Calculations on trigonal Ti4S2Se5Te in No. 156 with LDA (VWN) yield a density of states N(E) averaged over approximately E_F ± 0.4 eV of 0.437 states/eV per atom.
With r2SCAN, we obtain for monoclinic In2B2As3Sb in No. 8 a density of states N(E) averaged over approximately E_F ± 0.4 eV of 0.148 states/eV per atom.
With HSE06, we obtain for monoclinic Fe3Ni5 in No. 10 a density of states N(E) averaged over approximately E_F ± 0.4 eV of 0.270 states/eV per atom, a spin polarization near E_F of -18.81 % and a maximum atom-resolved spin moment of 3.415 μB.
Calculations on monoclinic ZrScRh10 in No. 12 (-2.25% [100] uniaxial strain) with HISS yield a density of states N(E) averaged over approximately E_F ± 0.4 eV of 0.644 states/eV per atom, an E_strained − E_unstrained of 4.991 meV atom⁻¹ and a uniaxial stress (tension positive) of -5.091 GPa.
With r2SCAN+rVV10, we obtain for Mn8SeTe7 in P3m1 (on the lattice of Zn8SeTe7) a density of states N(E) averaged over approximately E_F ± 0.4 eV of 0.335 states/eV per atom, a spin polarization near E_F of -81.51 % and a maximum atom-resolved spin moment of 4.512 μB.
With HSE06, we obtain for Cu3In2GaTe6 in Cm a density of states N(E) averaged over approximately E_F ± 0.4 eV of 0.058 states/eV per atom and an excess enthalpy over a mechanical mixture of R3m CuGaTe2 and R3m CuInTe2 of -0.543 meV atom⁻¹.
With r2SCAN+SOC, we obtain for orthorhombic WTaNbAl9 in No. 42 a density of states N(E) averaged over approximately E_F ± 0.4 eV of 0.304 states/eV per atom.
With PBEsol, we obtain for face-centered cubic Ru a density of states N(E) averaged over approximately E_F ± 0.4 eV of 1.082 states/eV per atom, an isotropic shear modulus μ (Hill approximation) of 198.1 GPa, an E_VRH of 498.7 GPa, a C11 of 520.4 GPa, a C12 of 256.0 GPa and a C44 of 259.9 GPa. When Ru (P63/mmc) is measured, the shear modulus is 191.1 GPa (single crystal, Hill average of measured single-crystal constants). When Ru (hcp, P63/mmc) is measured, the Young's modulus is 431.49 GPa.
With r2SCAN+rVV10, we obtain for hexagonal V3InC2 in No. 194 a density of states N(E) averaged over approximately E_F ± 0.4 eV of 0.594 states/eV per atom.
Calculations on rhombohedral Pb3Si5Ge8 in No. 160 with SG4 yield a density of states N(E) averaged over approximately E_F ± 0.4 eV of 0.175 states/eV per atom.
With r2SCAN, we obtain for TiAl3 in Fmmm a density of states N(E) averaged over approximately E_F ± 0.4 eV of 0.429 states/eV per atom.
Calculations on V in Im-3m with PBEsol yield a density of states N(E) averaged over approximately E_F ± 0.4 eV of 1.634 states/eV per atom, a direction-averaged ω_p of 8.431 eV and a direction-averaged ρλ of 3.372 10⁻¹⁶ Ω m². When it is measured, the plasma energy is 4.92 eV (from infrared Drude fit, optical).
Calculations on Sc3Hf2ZrIr6 in C2/m with HISS yield a density of states N(E) averaged over approximately E_F ± 0.4 eV of 0.253 states/eV per atom and an excess enthalpy over a mechanical mixture of Cmmm ScHfIr2 and Cmmm ScZrIr2 of 0.338 meV atom⁻¹.
Calculations on tetragonal BaIr2As2 in No. 139 with HSE06 yield a density of states N(E) averaged over approximately E_F ± 0.4 eV of 0.384 states/eV per atom.
With r2SCAN+rVV10, we obtain for Mo3SnS7Te in P3m1 (+1% uniaxial strain along [1-100]) a density of states N(E) averaged over approximately E_F ± 0.4 eV of 0.085 states/eV per atom.
Calculations on orthorhombic Nb3CuAu2Zn6 in No. 65 (-3.6% strain along [010], no Poisson relaxation) with HISS+SOC yield a density of states N(E) averaged over approximately E_F ± 0.4 eV of 0.296 states/eV per atom and a uniaxial stress (tension positive) of -7.540 GPa.
With HSE06, we obtain for Sr3Hf2TiPt6 in Cmmm a density of states N(E) averaged over approximately E_F ± 0.4 eV of 0.472 states/eV per atom and a max. Γ phonon freq. (computed cell) of 238.1 cm-1.
Calculations on orthorhombic EuMg2Au in No. 63 with PBEsol+SOC yield a density of states N(E) averaged over approximately E_F ± 0.4 eV of 1.621 states/eV per atom, a maximum atom-resolved spin moment of 6.517 μB and a magnitude of the largest atomic orbital magnetic moment of 0.350 μB.
With HSE12, we obtain for monoclinic VMoSi4 in No. 12 a density of states N(E) averaged over approximately E_F ± 0.4 eV of 0.254 states/eV per atom.
With r2SCAN, we obtain for monoclinic Ba2CoGe in No. 8 a density of states N(E) averaged over approximately E_F ± 0.4 eV of 0.621 states/eV per atom and a spin polarization near E_F of -11.27 %.
With LDA, we obtain for fcc Rh a density of states N(E) averaged over approximately E_F ± 0.4 eV of 1.329 states/eV per atom.
Calculations on trigonal WMo2O8 in No. 164 ((0001) in-plane biaxial strain of +1.5%) with rVV10 yield a density of states N(E) averaged over approximately E_F ± 0.4 eV of 0.313 states/eV per atom, an E_strained − E_unstrained of 2.909 meV atom⁻¹ and an average of the two in-plane principal stresses (tension taken as positive) of 1.999 GPa.
Calculations on FeO in Cmcm with PBEsol yield a density of states N(E) averaged over approximately E_F ± 0.4 eV of 0.701 states/eV per atom, a max. Γ phonon freq. (computed cell) of 472.4 cm-1 and a maximum atom-resolved spin moment of 3.195 μB. Experimentally, FeO (Fm-3m) has an ordered moment of 4.03 μB (for Fe, for the composition Fe₀.₉₉O, at 8 K, by neutron diffraction, on a powder).
With optB88-vdW, we obtain for Ca2La2Zn in Cmcm a density of states N(E) averaged over approximately E_F ± 0.4 eV of 1.276 states/eV per atom and a max. Γ phonon freq. (computed cell) of 164.0 cm-1.